Calculated properties

At the LDA level, MnIr8 (I4/mmm) shows a net magnetic moment of 0.14 μB/atom. According to PBEsol, Zr2OsCo (R-3m) (+3% biaxial strain in the (110) plane, other dimensions held) (remark: not the ground state) has a net magnetic moment of 0.00 μB/atom. According to r²SCAN+D3(BJ), FeWCl7 (P1, no. 1) has a net magnetic moment of 0.33 μB/atom. According to WC, Co3GeSi (Cmcm, no. 63) has a net magnetic moment of 0.24 μB/atom. At the r²SCAN level, CeIrSn3 (I4mm) (on the lattice of CeIrGe3) shows a net magnetic moment of 0.15 μB/atom. At the mBEEF level, W2FeB2 (P4/mbm) (+1.5% uniaxial strain along [001], other dimensions held) shows a net magnetic moment of 0.41 μB/atom. According to LDA, Co5Ni3 (Cmmm, no. 65) has a net magnetic moment of 1.24 μB/atom. At the PBEsol level, CrRh4 (I4/m, no. 87) (-3% biaxial strain parallel to (001)) shows a net magnetic moment of 0.22 μB/atom. At the PBEsol level, ScInGaTiO6 (R3, no. 146) (in the ScInGaCrO6 lattice) shows a net magnetic moment of 0.08 μB/atom. Measurements on CrCl3 (rhombohedral low-temperature phase, R-3) find a saturation moment per atom of 0.75 μB (in a saturating field, 2 K, magnetization). At the optB86b-vdW+U level, chromium(III) chloride (Pm-3m, no. 221) shows a net magnetic moment of 0.74 μB/atom. According to PBEsol, FeNi2Te4 (C2/m, no. 12) ((100) in-plane biaxial strain of +1%, no out-of-plane cell relaxation) has a net magnetic moment of 0.10 μB/atom. At the r²SCAN+rVV10 level, WCo4 (I4/m) shows a net magnetic moment of 1.06 μB/atom. At the PBEsol level, Fe4CoNi2 (Fmm2, no. 42) (+2% biaxial strain parallel to (001)) shows a net magnetic moment of 1.86 μB/atom. At the HSE06 level, USn (R-3m, no. 166) (uniaxially strained by +2.4% along [0001]) (remark: doubtful: it relaxed to a cell whose proportions differ from the given one's by over 8%) shows a net magnetic moment of 1.08 μB/atom. At the revPBE0 level, Gd2CN2O2 (P-3m1) shows a net magnetic moment of 2.00 μB/atom. At the MGGAC level, VFeNi4 (Cmmm, no. 65) (remark: doubtful) shows a net magnetic moment of 0.02 μB/atom.